Simulation summary

Hf1 O4 V1 in P2_1/c | DFT (PBEsol) | average distance between Hf and its 6 nearest neighbours: 2.068 Å
TiO2(B) in C2/m | DFT-LDA (remark: doubtful: it includes the strain energy of another functional's geometry) | enthalpy of formation: -3.4 eV per atom [lab value: TiO2 (phase not stated): formation enthalpy = -944.7 kJ/mol (298 K)]
Cl1 Co1 I1, isolated sheet | optB86b-vdW | E_vac − EF: 5.1 eV
CrB-type scandium monosilicide | DFT (PBEsol) | enthalpy of formation: -0.9 eV per atom
In1 N2 Sc1 in R-3m, V_{Sc}^{0} center, -2% equibiaxial strain in (0001) ∥ cubic {111}, supercell size: 28 atoms | DFT (PBEsol) | avg. 1NN radial relaxation around the defect (+ outward, − inward): 0.161 Å | maximum host-atom displacement Δr_max: 0.162 Å
Pt1 Ru2(110) in C2/m, 10.4 Å thin film | DFT (PBEsol) | mean distance to the closest neighbouring atom: 2.557 Å | distance between the top and bottom atomic planes of the slab: 9.342 Å | smallest interatomic separation: 2.454 Å
zirconium silicate in P2 | DFT (PBEsol) | maximum zone-centre vibrational frequency of the computational cell: 1064 cm^-1
Ge2 Pb1 Si1 in R3m | PET-MAD-S 1.6 (machine-learned potential) (remark: without LO-TO splitting) | highest Γ-point phonon frequency: 369 cm^-1
Ga1 In1 S2 in P-3m1, isolated sheet, layer number N = 1 | PBE+D3(BJ) (remark: doubtful) | CBM depth below vacuum: 4.6 eV
Ga1 In3 Te4 in Pm, isolated sheet, N = 2 layers | PBEsol+D3(BJ) | electron band mass: 0.13 m₀
Co1 Mn1 Sb2 V2(11-20) in R3m, 4.1 Å thin film | PET-OMat-S (machine-learned potential) | surface energy: 1.4 J m⁻²
GeTiO3 in R-3, sheet, 2 layers | rSCAN | CBM depth below vacuum: 4.1 eV
GaAl2N3 in Cm | DFT (PBEsol) | a-axis lattice constant: 16.28 Å | unit cell dimension b: 3.135 Å | length of lattice vector c: 5.061 Å | D_calc: 4.260 g/cm³ | mean distance to the closest neighbouring atom: 1.900 Å | conventional-cell β: 90.03 deg
wurtzite BP in P63mc, (11-20) surface, 9.5 Å film | r2SCAN meta-GGA | CBM depth below vacuum: 4.3 eV
tantalum(V) nitride in Cmcm | MACE-MPA-0 (machine-learned potential) | mean atomic volume: 13 Å³/atom [lab value: volume = 12.73 Å³/atom (diffraction)]
Au1 Mn1 Sb1 in F-43m | DFT (PBEsol) (remark: not the ground state) | density of states within about 0.4 eV of the Fermi energy: 0.496 states/eV per atom | spin polarization P close to the Fermi level: -38.95 % | maximum local spin moment: 4.099 μB [lab value: ordered moment = 4.2 μB (for Mn)]
Pt2 Si2 Y1(100) in P4/nmm, 8.4 Å thin film | DFT (PBEsol) | E_vac − EF: 4.4 eV
Al1 As3 Ga4 P2(100) in I-4m2, 5.9 Å thin film | PET-OMat-S (machine-learned potential) | surface energy: 0.7 J m⁻²
SbIn2As3 in P-6m2, neutral In-on-Sb antisite, 24-atom cell | DFT-LDA | avg. 1NN radial relaxation around the defect (+ outward, − inward): -0.027 Å | maximum host-atom displacement Δr_max: 0.030 Å
gallium selenide(11-20) in P6_3/mmc, 7.7 Å thin film | DFT (PBE) (remark: doubtful: the cells may differ in a second way, such as a distortion that only some of them made, so their differences needn't come from the stated change) | calculated band-gap energy: 0.7 eV [lab value: bulk GaSe (ε): band gap = 2.0 eV (298 K, direct)]
C1 N1 Nb1 Ta1(100) in Imm2, 4.5 Å thin film | DFT (PBE) | E_vac − EF: 4.0 eV
Cd1 Hg1 Se1 Te1(11-20) in R3m, 4.6 Å thin film | SCAN | CBM depth below vacuum: 3.8 eV
Mo1 Si4 W1 in P2_1/m | r2SCAN meta-GGA | a-axis lattice constant: 4.517 Å | unit cell dimension b: 4.539 Å | length of lattice vector c: 7.848 Å
Al1 Co2 Pt1(100) in I4/mmm, 5.5 Å thin film | DFT (PBEsol) | surface energy: 2.4 J m⁻²
WMoN in I41md, (110) surface, 7.5 Å film | WC | density of states within about 0.2 eV of the Fermi energy: 0.583 states/eV per atom
Al1 Ga1 Ni12 Si2 in I4/mmm | DFT (PBEsol) (remark: doubtful) | density of states within about 0.4 eV of the Fermi energy: 0.715 states/eV per atom
As2 Ge1 K2 in Ibam, V_{Ge}^{0} center, supercell of 30 atoms | r2SCAN+D3(BJ) | cell spin magnetic moment: 4 μB | maximum local spin moment: 0.339 μB
Mo1 P3 Ta1 W1(11-20) in P3m1, 4.8 Å thin film | DFT (PBEsol) | mean distance to the closest neighbouring atom: 2.419 Å | distance between the top and bottom atomic planes of the slab: 3.725 Å | smallest interatomic separation: 2.331 Å
Mo1 Ru1(11-20) in P-6m2, 4.1 Å thin film | r2SCAN+SOC (remark: doubtful: it includes the strain energy of another functional's geometry) | surface energy: 2.8 J m⁻²
Al1 Ga1 In2 O6 in R3 | PBEsol+D3(BJ) | mean atomic volume: 11 Å³/atom
In1 La12 Mg2 Pb1 in P1 | r2SCAN meta-GGA | mean atomic volume: 34 Å³/atom
Al1 In1 P2, thin (11-20)-oriented layer, slab thickness ca. 8 Å, Miller indices {110} in the underlying cubic lattice, As substitution at the outermost P positions | DFT (PBE) | CBM depth below vacuum: 3.9 eV